Computed values

## Ni5Ag3In4 (#156), +4.5% uniaxial strain parallel to [11-20]
GGA-PBEsol results
density of states within about 0.4 eV of the Fermi energy: 0.610 states/eV per atom
axial stress under uniaxial loading (tensile positive): 2.161 GPa

## GeSi6C7 (#44)
HSE results
E_f: -0.21 eV atom⁻¹

## Ag3GaTe4 (#121)
PET-OMat-S (machine-learned potential) results
V/N: 31.6 Å^3/atom

## MgZrIrRh (P-42m)
r²SCAN results
density of states within about 0.4 eV of the Fermi energy: 0.304 states/eV per atom

## Al3In4N4P3 (#44)
OFR2 results
density of states within about 0.4 eV of the Fermi energy: 0.066 states/eV per atom

## LuSeO3F (P-1), -1.5% biaxial strain in the (001) plane
GGA-PBEsol results
V/N: 15.0 Å^3/atom

## In4NPAs2 (P3m1)
GGA-PBEsol results
V/N: 24.1 Å^3/atom

## Mo6NiGa (#200)
GGA-PBEsol results
density of states within about 0.2 eV of the Fermi energy: 0.714 states/eV per atom

## B20 MnGe, -1% (111) biaxial strain
HSE results
computed bandgap: 0.00 eV
measured: unstrained MnGe (P213): band gap = 0 eV (a metal, no gap)

## CsNa2Cl3 (#164)
AK13 results
effective mass of electrons: 1.04 m₀

## Bi2Ge3O9 (#176), under biaxial strain of +1.5% in the (0001) plane, other dimensions fixed
HSE results
computed minimum direct band gap: 4.547 eV

## MgVF5 (#15)
HSE results
net magnetic moment μ: 0.29 Bohr magnetons per atom